Crystal & Space group & System & observed & Functional & Remark & Result \\
\hline
half-Heusler AlGeLi & - & - & - & WC & - & density of states within about 0.2 eV of the Fermi level 0.029 states/eV per atom \\
fcc platinum hydride & - & - & - & revPBE & - & density of states within about 0.2 eV of the Fermi level 0.274 states/eV per atom; mean Fermi velocity 7.073 10⁵ m/s \\
BiS$_{3}$Sb & - & isolated sheet & - & DFT-PBE & - & ionization energy 6.25 eV \\
KBa2Ta3O9 & P-3m1 & - & - & MACE-MPA-0 (machine-learned potential) & without LO-TO splitting & top optical phonon 630 cm-1 \\
Li$_{2}$NbO$_{6}$Ta & R$\bar{3}$, #148 & +0.5% [11$\bar{2}$0] uniaxial strain & - & DFT-PBEsol & - & lattice constant a 5.171 Å; lattice constant c 13.70 Å; density 6.008 g/cm³; mean distance to the nearest neighbour 1.983 Å; shortest distance from O to its first shell of neighbours 1.978 Å; longest distance from O to its first shell of neighbours 2.001 Å \\
Al2AsSb & Cm & Cm order with 61% unlike pairs & - & PBE+D3 & doubtful: it includes the strain energy of another functional's geometry & energy of formation -0.29 eV/atom \\
SnGeO2 & P4/nmm & - & - & rev-vdW-DF2 & - & energy of formation -1.32 eV/atom \\
double perovskite BYNO & - & (111) biaxial strain, ε = +2% & - & DFT-PBEsol & doubtful: the result may have an error that comes from the set-up or the analysis & hole mass (harmonic mean over directions) 1.458 m_e \\
CsInS$_{2}$ & I$\bar{4}$2d, #122 & - & - & DFT-PBEsol & - & volume 31.4 Å³/atom \\
Al$_{2}$BaO$_{6}$Ti & R32, #155 & - & - & SevenNet-l3i5+D3(BJ) (machine-learned potential) & without LO-TO splitting & top optical phonon 794 cm-1 \\
AgNiAsCl & R3m & - & - & PET-OMat-S (machine-learned potential) & - & volume 18.5 Å³/atom \\
C$_{3}$Ru$_{2}$ & P6$_{3}$/mmc, #194 & - & - & DFT-PBE & - & energy of formation 0.52 eV/atom \\
Sn2GeSi & R3m & -1.2% uniaxial strain along [11-20] & - & DFT-PBE & - & theoretical band gap 0.00 eV \\
Hf$_{3}$N$_{4}$Zr & Cmmm, #65 & - & - & PET-MAD-S 1.6 (machine-learned potential) & - & energy of formation -1.93 eV/atom \\
rhombohedral barium titanate & R3m, #160 & -3% [0001] uniaxial strain & unstrained BaTiO3 (tetragonal, P4mm): smallest direct gap 3.13 eV (single crystal, 298 K, from k^2 extrapolation, optical absorption edge) & PBE0 & - & theoretical smallest direct gap 4.474 eV \\
HfZrO4 & P21/m & +2.25% shear strain between [001] and [010] & - & WC & - & theoretical smallest direct gap 4.146 eV \\
R8 germanium & R$\bar{3}$, #148 & - & Ge (Fd-3m): volume 22.64 Å³/atom (298 K, diffraction) & PET-OMat-S (machine-learned potential) & - & volume 21.7 Å³/atom \\
Ge$_{2}$S$_{3}$SeSn$_{2}$ & Pm, #6 & - & - & DFT-PBEsol & - & shortest distance from S to its first shell of neighbours 2.498 Å; longest distance from S to its first shell of neighbours 3.112 Å \\
2H-silver aluminate & - & +1.5% equibiaxial strain in (0001), other strain components zero & - & DFT-PBEsol & - & static permittivity 10.6 \\
CGe$_{8}$Si$_{7}$ & Cm, #8 & -0.8% [001] uniaxial strain & - & DFT-r2SCAN & - & density of states within about 0.4 eV of the Fermi level 0.065 states/eV per atom \\
WN & P63mc & - & - & DFT-PBEsol & - & density of states within about 0.2 eV of the Fermi level 0.660 states/eV per atom; mean Fermi velocity 4.059 10⁵ m/s \\
Cu2NiSnSe4 & I-4 & +1.5% biaxial strain in the (110) plane & - & PET-OMat-S (machine-learned potential) & - & volume 23.0 Å³/atom \\
MgTe$_{3}$ & P$\bar{4}$2$_{1}$m, #113 & (001) biaxial strain, ε = -2% & - & HSE06@PBE & - & theoretical band gap 0.87 eV \\
AlC$_{2}$Ta & P6$_{3}$mc, #186 & - & - & optB88-vdW & - & mean electron mass 0.44 m_e \\
CHf$_{2}$NZr & R3m, #160 & (0001) biaxial strain, ε = -1% & - & DFT-r2SCAN & - & density of states within about 0.2 eV of the Fermi level 0.676 states/eV per atom; energy relative to the unstrained cell 3.972 meV/atom; mean in-plane stress, positive in tension -4.201 GPa \\
PbSi3C4 & Cm & - & - & PET-MAD-S 1.6 (machine-learned potential) & - & lowest optical phonon at the zone centre (negative if imaginary) 123.6 cm⁻¹ \\
hcp lanthanum & P6$_{3}$/mmc, #194 & (0001) biaxial strain, ε = +0.8% & unstrained La (hexagonal, P63/mmc): density 6.145 g/cm³ (293 K) & DFT-r2SCAN & - & lattice constant a 3.854 Å; lattice constant c 5.977 Å; density 6.001 g/cm³; mean distance to the nearest neighbour 3.726 Å; shortest distance from La to its first shell of neighbours 3.726 Å; longest distance from La to its first shell of neighbours 3.854 Å \\
GeN$_{8}$Si$_{5}$ & Pm, #6 & (010) biaxial strain, ε = -1.5% & - & GFN1-xTB (tight binding) & - & energy relative to the unstrained cell 6.345 meV/atom; mean in-plane stress, positive in tension -5.934 GPa \\
AlN$_{3}$Ti$_{2}$ & P$\bar{3}$m1, #164 & - & - & PET-OMat-S (machine-learned potential) & - & elastic constant C44 176.5 GPa \\
Ag$_{3}$Cu$_{2}$NiSn$_{2}$ & Pmm2, #25 & (010) biaxial strain, ε = -1.5% & - & DFT-PBE & - & density of states within about 0.2 eV of the Fermi level 0.348 states/eV per atom \\
Mn2Sb2O5 & P-3m1 & - & - & rev-vdW-DF2 & - & energy of formation -1.10 eV/atom \\
Ge$_{4}$PbSi$_{3}$ & P3m1, #156 & - & - & DFT (LDA) & doubtful: it includes the strain energy of another functional's geometry & energy of formation 0.16 eV/atom \\